DFT results

Compound & Symmetry & Case & experiment & Theory & Volume per atom [Å³/atom] \\
\hline
Sc2Ni2Pb & No. 71 & - & - & PBEsol & 17 \\
ZrNiCu4 & No. 216 & - & - & OFR2 & 13 \\
SnPb4SeTe4 & C2/m & - & - & PBEsol & 32 \\
Cs2KAuF6 & No. 225 & - & - & OFR2 & 19 \\
Zr3WIn2C2 & No. 156 & - & - & optB86b-vdW & 17 \\
δ-AuSn & P63/mmc & - & volume = 22.35 Å³/atom (diffraction) & PET-MAD-S 1.6 (machine-learned potential) & 23 \\
Ti3ReCo2 & No. 123 & - & - & r²SCAN+rVV10 & 14 \\
tetragonal YNbO4 & I41/a & +2.4% biaxial strain in the (001) plane & unstrained YNbO4 (C2/c): volume = 12.22 Å³/atom (diffraction) & PBEsol & 13 \\